DFT results

Q: What does DFT-PBE give for monoclinic BiSbS$_3$ (Cc)?
A: The conduction-band effective mass is 0.58 mₑ.

Task: estimate the DFT (LDA) result for orthorhombic lead(II) oxide (PbO) (Pmn2$_1$) ((010) plane strained biaxially by +1.6%) (remark: doubtful).
Answer: energy difference ΔE with respect to the unstrained lattice 4.375 meV atom⁻¹ and mean in-plane stress (negative in compression) 2.376 GPa

Q: What does PET-MAD-S 1.6+D3(BJ) (machine-learned potential) give for rhombohedral Hf$_8$O$_{13}$ (R$\bar{3}$) ((10$\bar{1}$0) plane strained biaxially by +1.6%)?
A: The energy difference ΔE with respect to the unstrained lattice is 4.889 meV atom⁻¹ and the mean in-plane stress (negative in compression) is 3.464 GPa.

Task: estimate the PET-OMat-S (machine-learned potential) result for orthorhombic NbScSi$_2$ (Pmc2$_1$).
Answer: mean atomic volume 16.5 Å3/atom

Q: What does DFT-PBEsol give for orthorhombic CoKO$_2$ (Cmme) ((110) plane strained biaxially by +1%)?
A: The theoretical band gap is 0.46 eV.

Task: estimate the r2SCAN+D3(BJ) result for trigonal NbW$_3$S$_7$Se (P3m1) ((0001) plane strained biaxially by +2%).
Answer: unit-cell parameter a 3.288 Å, c-axis lattice parameter 24.62 Å, crystal density 6.829 g/cm³, mean nearest-neighbour distance 2.446 Å, minimum first-shell coordination distance d$_{min}$ of S 2.422 Å and maximum first-shell bond length around sulfur 2.460 Å

Q: What does CHGNet 0.3.0 (machine-learned potential) give for trigonal Zn$_5$NiO$_6$ (P3m1) ((0001) plane strained biaxially by -1%)?
A: The energy difference ΔE with respect to the unstrained lattice is 1.238 meV atom⁻¹ and the mean in-plane stress (negative in compression) is -1.621 GPa.

Task: estimate the DFT-PBE result for orthorhombic Ni$_3$PtCo$_2$Fe$_2$ (Pmm2) (uniaxially strained by -1.6% along [100]).
Answer: mean atomic volume 11.8 Å3/atom

Measurements on CuScO2 (R-3m) at ambient pressure find a = 3.216, c = 17.089 Å (diffraction).
Task: estimate the DFT-PBEsol result for delafossite CuScO$_2$ (R$\bar{3}$m) (pressure: 1.5 GPa).
Answer: unit-cell parameter a 3.192 Å, c-axis lattice parameter 16.96 Å, crystal density 4.675 g/cm³, mean nearest-neighbour distance 1.886 Å, minimum first-shell coordination distance d$_{min}$ of Cu 1.813 Å and maximum first-shell bond length around copper 1.813 Å

Task: estimate the PET-OMAD-S (machine-learned potential) result for cubic Cu$_3$Mg$_3$As$_4$ (P$\bar{4}$3m).
Answer: bulk modulus 69 GPa

Q: What does PET-MAD-S 1.6+D3(BJ) (machine-learned potential) give for rhombohedral TiLa$_2$PbO$_6$ (R$\bar{3}$)?
A: The mean atomic volume is 14.7 Å3/atom.

Q: What does DFT-PBEsol give for orthorhombic Zr$_2$LaKO$_6$ (Amm2) (remark: doubtful)?
A: The conduction-band effective mass is 0.72 mₑ.

Q: What does GW (G0W0 from PBE) give for trigonal Al$_3$P$_2$As (P3m1) (constrained to the Ga$_3$P$_2$As lattice)?
A: The theoretical band gap is 1.96 eV.

In experiments on VO2 (P42/mnm), the density is 4.65 g/cm³ (C4 (rutile type)) and a = 4.53, c = 2.869 Å (rutile, tetragonal high-temperature phase).
Q: What does DFT (LDA) give for rutile vanadium dioxide (P4$_2$/mnm)?
A: The crystal density is 4.921 g/cm³, the mean nearest-neighbour distance is 1.884 Å, the unit-cell parameter a is 4.533 Å, the c-axis lattice parameter is 2.723 Å and the average of the 6 shortest interatomic distances from the V site is 1.891 Å.

Q: What does DFT-r2SCAN give for monoclinic V$_3$Ti$_2$HfN$_6$ (C2/m) (uniaxially strained by +1% along [001])?
A: The unit-cell parameter a is 9.814 Å, the b lattice parameter is 2.996 Å, the c-axis lattice parameter is 8.574 Å, the crystal density is 7.423 g/cm³, the mean nearest-neighbour distance is 2.071 Å and the minimum first-shell coordination distance d$_{min}$ of Ti is 2.077 Å.

Q: What does PET-MAD-S 1.6 (machine-learned potential) give for monoclinic MoSnS$_4$ (Cm) (remark: doubtful: it includes the strain energy of another functional's geometry)?
A: The enthalpy of formation is -0.41 eV atom⁻¹.

Experimentally, HfN (Fm-3m) has a volume of 11.53 Å³/atom (diffraction).
Task: estimate the RPBE result for rock-salt hafnium nitride.
Answer: mean atomic volume 12.0 Å3/atom

Task: estimate the PBE+D3(BJ) result for HfZrS2Se2 (P-3m1) (-2% biaxial strain in the (0001) plane).
Answer: unit-cell parameter a 3.594 Å, c-axis lattice parameter 11.93 Å, crystal density 6.122 g/cm³, mean nearest-neighbour distance 2.598 Å, minimum first-shell coordination distance d$_{min}$ of S 2.536 Å and maximum first-shell bond length around sulfur 2.536 Å

Q: What does DFT-PBE give for rhombohedral CdSiN$_2$ (R3m)?
A: The unit-cell parameter a is 3.160 Å, the c-axis lattice parameter is 17.29 Å, the crystal density is 5.615 g/cm³ and the mean nearest-neighbour distance is 1.843 Å.

Q: What does DFT-PBEsol give for cubic ordered SrHf$_{0.5}$Ti$_{0.5}$O$_3$ (Fm$\bar{3}$m) ((001) plane strained biaxially by +2.4%)?
A: The mean atomic volume is 13.2 Å3/atom.

Task: estimate the rVV10 result for ZrTe2 (Pa-3).
Answer: total energy relative to the octahedrally coordinated 1T polytype 261.2 meV atom⁻¹

As measured, NaBr (NaCl structure, Fm-3m) at ambient pressure has a band gap of 7.5 eV.
Task: estimate the AM05 result for rock-salt sodium bromide (Fm$\bar{3}$m) (pressure: 4 GPa).
Answer: theoretical band gap 4.50 eV

Q: What does PET-OMAD-S (machine-learned potential) give for rhombohedral ordered Sn$_{0.5}$Ge$_{0.5}$Se (R$\bar{3}$m)?
A: The mean atomic volume is 23.8 Å3/atom.

Task: estimate the DFT-PBE result for monoclinic Pd$_3$CoSi$_4$ (Pm) (pressure: 8 GPa).
Answer: mean atomic volume 13.6 Å3/atom